Simulation summary

* Cd₂ZnTe₃ (Imm2): bond-order (force field) V/N 31.7 Å³ per atom
* HfTiGe₂ (Amm2), +4.5% shear strain between [001] and [100]: MS2 near-Fermi-level density of states (DOS, window half-width ≈ 0.2 eV) 0.460 states/eV per atom, mean Fermi velocity ⟨v_F⟩ 3.955 10⁵ m/s
* germanium, atomically thin sheet: RPBE (remark: without LO-TO splitting) maximum zone-center phonon frequency (no LO-TO splitting) 293 cm⁻¹
* BST 50/50 (Pm), +1.2% biaxial strain in the (001) plane: GGA-PBEsol calculated lowest direct bandgap 2.391 eV; vs observed: BaSrTi2O6 (alloy, Pm-3m): smallest direct gap 3.96 eV (film, optical transmittance)
* SrH₄O₃ (Pmc2₁), +1.6% biaxial strain in the (100) plane, other dimensions held: optB88-vdW effective mass of electrons 0.48 mₑ
* SnSi₃ (P-4m2): MACE-MPA-0 (machine-learned potential) elastic stiffness coefficient c44 37.12 GPa
* K₆MgTe₄ (P6₃mc): PBE+D3(BJ) orientationally averaged effective hole mass (harmonic average) 0.837 mₑ
* NbSiC₂ (P6₃mc): PET-OMat-S (machine-learned potential) wavenumber of the lowest-lying optical phonon at the Brillouin zone centre (negative if imaginary) 78.33 cm⁻¹